formula, symmetry, system, functional, theoretical minimum direct band gap [eV], experimental value
TlHgCl3, Pnma, on the r2SCAN+rVV10 structure, evGW0, 4.57, "band gap 2.74 eV (single crystal, 292 K, optical absorption edge)"